1. InGa4AlP6 (space group P3m1): MS2 calculated band gap Eg 1.46 eV
2. Fe-Co-Pd compound Fe2Co3Pd3 (space group P4mm): PET-OMat-S (machine-learned potential) E_f -0.03 eV/atom
3. TaWS4 (tantalum tungsten sulfide) (space group P-6m2), at a pressure of 1 GPa: PBE+D3(BJ) mean density of states in a window of roughly ±0.2 eV centred on EF 0.387 states/eV per atom
4. ordered W0.75Mo0.25Se2 (space group P-6m2): GFN1-xTB (tight binding) (remark: doubtful) electron effective mass 0.92 mₑ
5. PtF2 (platinum fluoride) (space group P4_2/mnm): r²SCAN mass density 9.246 g/cm³, nearest-neighbor distance averaged over all atoms 2.035 Å, a 4.677 Å, c-axis length 3.828 Å, average nearest-neighbor distance at the 6-coordinate Pt site 2.210 Å
6. C3Si (space group P-4m2), -1% biaxial strain in the (001) plane: rSCAN calculated minimum direct band gap 2.238 eV
7. B2 N1 P1 (space group R3m), ε_biax = -2.4% in the (0001) plane: GFN1-xTB (tight binding) E(ε) − E(0) 16.33 meV atom⁻¹, avg. in-plane stress (+ = tension) -12.80 GPa
8. ordered Cs0.5Rb0.5H (space group R-3m): GGA-PBE calculated minimum direct band gap 2.489 eV
9. In2Si2O7 (space group C2/m): GGA-PBE calculated band gap Eg 2.97 eV
10. HfN (hafnium nitride) (space group Fm-3m), lattice fixed to that of TiN: r²SCAN mean density of states in a window of roughly ±0.2 eV centred on EF 0.240 states/eV per atom, mean Fermi velocity ⟨vF⟩ 12.99 10⁵ m/s
11. ordered Ta0.25Nb0.75O2 (space group C2/m), uniaxial strain ε = -1% along [100]: GGA-PBE maximum distance from O to its first-shell neighbors 2.087 Å, average transverse strain 0.399 %
12. GaN (gallium nitride) (space group P-6m2): optB88-vdW volume 13.8 Å3/atom [measured: GaN (P63mc): volume 11.52 Å³/atom (diffraction)]
13. klockmannite CuSe (space group P6_3/mmc), ε_biax = +1% in the (0001) plane: PBE+D4 calculated band gap Eg 0.00 eV
14. Re2MoO9 (rhenium molybdenum oxide) (space group Cmmm): PET-OMat-S (machine-learned potential) volume 15.1 Å3/atom
15. ordered Sn0.125Si0.375Ge0.5 (space group P1), 42% unlike-species pairs, Cm ordering: r²SCAN volume 23.0 Å3/atom
16. cubic PbTiO3 (space group Pm-3m), optimized from Pm-3m input geometry: MS2 volume 12.2 Å3/atom [measured: PbTiO3 (P4mm): volume 12.67 Å³/atom (158 K, diffraction)]
17. Fe-Mn-Ni compound FeMnNi (space group P3m1): GGA-PBEsol volume 10.2 Å3/atom
18. Co-Ag compound CoAg (space group P-6m2), uniaxial strain ε = -3% along [11-20]: GGA-PBE mean density of states in a window of roughly ±0.2 eV centred on EF 0.978 states/eV per atom, mean Fermi velocity ⟨vF⟩ 3.430 10⁵ m/s, spin polarization near the Fermi level -70.06 %, highest spin magnetic moment among all atomic sites 1.810 μB, E(ε) − E(0) 7.743 meV atom⁻¹, uniaxial tensile stress (negative in compression) -5.963 GPa
19. cubic Ag2O (space group Pn-3m): PBEsol+SOC volume 17.4 Å3/atom [measured: volume 17.98 Å³/atom (diffraction)]
20. orthorhombic Ag2SO4 (space group Fddd), -2% biaxial strain in the (100) plane: GGA-PBEsol volume 13.4 Å3/atom [measured: unstrained Ag2SO4 (Fddd): volume 13.40 Å³/atom (diffraction)]
21. Sr2IrVO6 (space group I4/m), +3% biaxial strain in the (110) plane: GGA-PBE E(ε) − E(0) 18.38 meV atom⁻¹, avg. in-plane stress (+ = tension) 8.078 GPa
22. Bi1 S6 Sb2 Sc1, sheet: HSE calculated minimum direct band gap 2.207 eV
23. Sc3Y2N5 (scandium yttrium nitride) (space group I4/mmm): PW91 calculated band gap Eg 0.00 eV
24. Cu1 In5 S4 Se4 (space group Cmm2), uniaxial strain ε = -1.5% along [010]: GGA-PBE (remark: doubtful: the gap is so narrow that the bands may be crossed or inverted) calculated minimum direct band gap 0.186 eV